| compound | space group | functional | theoretical band gap [eV] | experiment |
|---|---|---|---|---|
| orthorhombic silver aluminate | - | r²SCAN | 1.29 | optical gap = 2.8 eV (give or take 0.1, at an unstated temperature, by diffuse reflectance, on a powder) |
| Be2CN2O | Pmn21 | r²SCAN | 0.92 | - |
| Sb2SiTe5 | P2/m | r2SCAN+rVV10 | 0.18 | - |
| CrHfO5 | P21212 | r2SCAN+rVV10 | 1.95 | - |
| beryllium aluminate (BeAl2O4) | Fd-3m | r²SCAN | 7.64 | BeAl2O4 (chrysoberyl, Pnma): band gap = 9.0 eV (single crystal) |
| CaMg4Te5 | I4/mmm | HSE06 | 1.21 | - |
| TaSn | Pmma | r²SCAN | 0.00 | - |
| As4Ba2Fe3Ir | P2 | r²SCAN | 0.00 | - |
| silver indium sulfide (AgInS2) | Fd-3m | GW (G₀W₀@r2SCAN) | 0.60 | AgInS2 (phase not stated): band gap = 1.9 eV |
| MgSc5Si | P2/m | r²SCAN | 0.00 | - |
| H4K2Mg | I4/mmm | HSE06 | 4.51 | - |
| PdHf2O6 | P21/c | r²SCAN | 0.83 | - |